Calculations on Cu₂HgSnSSe₃ in Amm2 with r2SCAN yield a density of electronic states g(E) within roughly 0.4 eV on either side of the Fermi level of 0.286 states/eV per atom and an energy difference ΔE with respect to the Cm ordered configuration of 54.05 meV/atom. Calculations on Mg4ZnHgAs4 in P3m1 (-1.5% uniaxial strain along [0001]) with PET-MAD-S 1.6+D3(BJ) (machine-learned potential) yield a strain-induced change in total energy of 1.401 meV/atom and a uniaxial stress (+ tensile, − compressive) of -1.443 GPa. With LAK, we obtain for sodium lithium silver carbide (Na₂LiAg₃C₆) in R32 a CBM effective mass of 0.42 m0. Calculations on VWS3Se in R3m with rev-vdW-DF2 yield a magnetization M of 0.1 μ_B/atom. Calculations on Ag₂FeCuP₂O₈ in P4̄ with PBEsol yield a C44 of 22.88 GPa, a largest local spin magnetic moment μ_spin of 3.537 μB and a polycrystalline Poisson's ratio ν (Hill average) of 0.419. With WC, we obtain for the Mg-Ta-Ag compound Mg₄TaAg₅ in P4/mmm a volume of 17 Å³/atom. With r2SCAN, we obtain for Nb2CoIrNi8 in P-4m2 (remark: doubtful: two programs disagree under PBEsol) a magnetization M of 0.3 μ_B/atom. Calculations on K₂Ga₂IBr₅ in P1 with r2SCAN yield a softest optical mode frequency at q = 0 (negative if unstable) of 31.75 cm^-1, an average ε∞ of 3.845 and a static refractive index n(0) averaged over directions of 1.961. Calculations on selenium (Se) in C2/c (-0.5% biaxial strain in the (001) plane) with rev-vdW-DF2 yield a volume of 28 Å³/atom. In experiments on unstrained Se (P21/c), the volume is 29.25 Å³/atom (150 K, diffraction). With PET-OMat-S (machine-learned potential), we obtain for platinum molybdenum silicide (PtMo₂Si₂) in C2/m a softest optical mode frequency at q = 0 (negative if unstable) of 75.93 cm^-1. With B3LYP, we obtain for Pb4MgSeTe4 in I4/mmm (on the lattice of Pb4CdSeTe4) a computed band gap Eg of 1.9 eV. With PET-OMat-S (machine-learned potential), we obtain for Ta₂NbAsO₁₀ in Cm a VRH shear modulus G of 67.33 GPa, an E_VRH of 173.0 GPa, a polycrystalline Poisson's ratio ν (Hill average) of 0.285, a polycrystalline longitudinal sound velocity of 6.016 km s⁻¹, a polycrystalline shear wave velocity of 3.299 km s⁻¹ and a Debye temperature from elastic constants of 463.1 K.